Simulation summary

rigid-ion Morse (force field) gives monoclinic Sn3SiO8 in C2/m, No. 12 a cell volume per atom of 11.0 Å³/atom.
PET-OMAD-S (machine-learned potential) predicts that CdZnTe2 in R3m (remark: without LO-TO splitting) has a highest phonon wavenumber at q = 0 (without LO–TO splitting) of 178 cm⁻¹.
WC+SOC predicts that Ti2HfMoC4 in C2/m (+2.4% uniaxial strain along [010]) has a near-Fermi-level density of states (DOS, window half-width ≈ 0.2 eV) of 0.336 states/eV per atom.
r²SCAN predicts that monoclinic Mg3Zn5O8 in Pm, No. 6 (uniaxial strain ε = -1% along [001]) has a d_max from O to its first coordination shell of 1.989 Å and an average strain perpendicular to the loading direction of 0.350 %.
GGA-PBEsol predicts that a two-dimensional crystal of GeSb2Se2Te2 (remark: without LO-TO splitting) has a highest phonon wavenumber at q = 0 (without LO–TO splitting) of 199 cm⁻¹.
MACE-MPA-0 (machine-learned potential) predicts that RhCu in Cmmm (remark: without LO-TO splitting) has a highest phonon wavenumber at q = 0 (without LO–TO splitting) of 220 cm⁻¹.
GGA-PBEsol gives rhombohedral BeZnS2 in R3m, No. 160 ((0001) in-plane biaxial strain of +3%, no out-of-plane cell relaxation) a harmonic mean of the directional hole effective masses of 0.483 m0, an energy relative to the unstrained structure of 17.81 meV/atom and a half-trace of the in-plane stress tensor (compression negative) of 5.363 GPa.
SevenNet-l3i5 (machine-learned potential) gives tetragonal Hf3ZrO8 in I-42m, No. 121 a cell volume per atom of 11.4 Å³/atom.
optB88-vdW predicts that tetragonal V3PdZn8 in P4/mmm, No. 123 (remark: not the ground state; doubtful) has a near-Fermi-level density of states (DOS, window half-width ≈ 0.4 eV) of 0.621 states/eV per atom, a spin polarization P close to the Fermi level of 18.08 % and a highest spin magnetic moment among all atomic sites of 1.768 μ_B.
PBE+D3(BJ) predicts that tetragonal mercuric silicofluoride (HgSiF6) in P4/mmm, No. 123 has a calculated VBM–CBM gap of 0.00 eV.
r²SCAN predicts that orthorhombic GaAl2B2As5 in Imm2, No. 44 (uniaxial strain ε = -3% along [100]) has a conduction-band effective mass of 0.36 m0.
GFN1-xTB (tight binding) gives cubic Sn5Ge3 in P-43m, No. 215 (+2.4% equibiaxial strain in (001)) an energy relative to the unstrained structure of 6.895 meV/atom and a half-trace of the in-plane stress tensor (compression negative) of 1.521 GPa.
Measurements on Cs2S (Pnma) find a volume of 39.93 Å³/atom (diffraction). GGA-PBEsol gives hexagonal dicesium sulfide (Cs2S) in P6_3/mmc, No. 194 a cell volume per atom of 36.4 Å³/atom.
When AlP (F-43m) is measured, the smallest direct gap is 3.63 eV (zincblende, 4 K, optical). PBE+D3(BJ) predicts that B3 aluminum monophosphide has a calculated direct band gap of 3.441 eV.
MACE-MPA-0 (machine-learned potential) predicts that monoclinic Pb2ZrSnSe6 in Cm, No. 8 has an isotropic shear modulus μ (Hill approximation) of 6.22 GPa, a Hill-averaged Young's modulus of 16.29 GPa, a ν_H of 0.309, a longitudinal wave velocity of the polycrystalline aggregate of 2.072 km/s, an aggregate shear-wave velocity V_S of 1.090 km/s and a θ_D from the mean sound velocity of 111.1 K.
vdW-DF-C09 gives trigonal Al4Se3S in P3m1, No. 156 a heat of formation of -0.80 eV atom⁻¹.
TPSS predicts that B2 ScRu in Pm-3m, No. 221 (P = 2 GPa) has a near-Fermi-level density of states (DOS, window half-width ≈ 0.2 eV) of 0.860 states/eV per atom and a mean Fermi velocity ⟨v_F⟩ of 5.418 10⁵ m/s.
r²SCAN predicts that orthorhombic In2Ga3As5 in Imm2, No. 44 (-0.8% equibiaxial strain in (001)) has a cell volume per atom of 24.7 Å³/atom.
GGA-PBEsol gives monoclinic Au2In3 in C2/m, No. 12 (P = 0.5 GPa) a cell volume per atom of 22.7 Å³/atom.
WC gives trigonal strontium magnesium niobate (Sr3MgNb2O9) in P-3m1, No. 164 (uniaxial strain ε = +0.5% along [11-20]) (remark: doubtful) a harmonic mean of the directional hole effective masses of 1.237 m0.
r²SCAN predicts that monoclinic LaYTa2O8 in C2, No. 5 (-0.75% equibiaxial strain in (001)) has a cell volume per atom of 12.9 Å³/atom.
GGA-PBEsol predicts that tetragonal sodium tetrahydridogallate (NaGaH4) in P4_2/nmc, No. 137 has a harmonic mean of the directional hole effective masses of 0.762 m0.
SevenNet-0 (machine-learned potential) gives monoclinic Cd4HgZnS6 in Cm, No. 8 a heat of formation of -0.57 eV atom⁻¹.
GGA-PBEsol gives CuAlCr4S8 in F-43m a net magnetic moment μ of 0.85 Bohr magnetons per atom.